Q: What does B3LYP give for BiVLi₂O₆ (R3, #146)?
A: The calculated lowest direct band-gap energy E_dir is 2.792 eV.

Q: What does LAK give for α-magnesium sulphate?
A: The reciprocal of the direction-averaged inverse hole effective mass is 2.117 m0.

Q: What does LDA give for Cr₂Cu₂PAs (P4mm, #99)?
A: The N(E) within ~0.2 eV of E_F is 0.570 states/eV per atom, the spin polarization P close to the Fermi level is -1.30 % and the maximum local spin moment is 2.176 μB.

Q: What does r2SCAN+rVV10 give for NaInO (P4/mmm, #123)?
A: The atomic volume is 16.1 Å^3/atom.

Task: estimate the PBE result for Mn₆O (P3̄1m, #162) (+1.5% uniaxial deformation along [0001]).
Answer: N(E) within ~0.2 eV of E_F 1.189 states/eV per atom

Q: What does PBE give for alpha-zinc dichloride (remark: doubtful)?
A: The atomic volume is 28.6 Å^3/atom.
Measurements on ZnCl2 (P21/c) find a volume of 25.10 Å³/atom (diffraction).

Q: What does PBEsol give for RhCd2 (P4/mmm)?
A: The N(E) within ~0.2 eV of E_F is 0.358 states/eV per atom, the avg. Fermi velocity v_F is 7.440 10⁵ m/s, the G_VRH is 46.36 GPa, the E_Hill is 121.1 GPa, the elastic stiffness c11 is 186.3 GPa and the elastic stiffness c12 is 31.44 GPa.

Task: estimate the PBE result for Ta₂CN (P3m1, #156).
Answer: N(E) within ~0.2 eV of E_F 0.591 states/eV per atom

Q: What does PET-OMat-S (machine-learned potential) give for eta-MgZn2 (P63/mmc)?
A: The E_f is -0.14 eV per atom.
In the lab, MgZn2 (P63/mmc) shows a formation enthalpy of -32.7 kJ/mol, or -0.113 eV/atom (MgZn2 type (C14), 298 K).

Task: estimate the PBEsol result for Mo₂NbTi (Imm2, #44) (under biaxial strain of +0.8% in the (001) plane).
Answer: atomic volume 16.0 Å^3/atom

Task: estimate the SCAN result for Hf₂SSe₃ (P3̄m1, #164) (remark: doubtful: it includes the strain energy of another functional's geometry).
Answer: E_f -1.55 eV per atom

Task: estimate the PET-OMat-S (machine-learned potential) result for Ge2SSe (R-3m).
Answer: G_VRH 33.91 GPa, E_Hill 85.01 GPa, elastic stiffness c11 102.0 GPa, elastic stiffness c12 28.84 GPa, elastic stiffness c13 43.25 GPa and elastic stiffness c33 82.95 GPa